1. Ti2Sn2Te3SSe4 (P1), +2.4% shear strain between [010] and [001]: SevenNet-l3i5 (machine-learned potential) energy relative to the unstrained cell 0.395 meV/atom, shear stress 0.145 GPa
2. tetragonal Ag₂ScInS₄ (I4̄), +2.4% shear strain between [001] and [100]: DFT-r2SCAN static dielectric constant 9.1
3. orthorhombic SrPbTi₂O₆ (Pmm2): DFT-PBEsol lowest optical phonon at the zone centre (negative if imaginary) 62.78 cm⁻¹, mean electronic relative permittivity 6.608, mean lattice thermal conductivity at 300 K 3.337 W/(m K), mean lattice thermal conductivity at 300 K with a single isotope of each element 3.344 W/(m K), long-wavelength refractive index (mean over directions) 2.571; vs observed: Pb0.5Sr0.5TiO3 (alloy): refractive index = 2.27 (film, at 532 nm)
4. chalcopyrite ZnGeP2 (I-42d): SevenNet-l3i5+D3(BJ) (machine-learned potential) volume 19.7 Å³/atom; vs observed: volume = 20.05 Å³/atom (diffraction)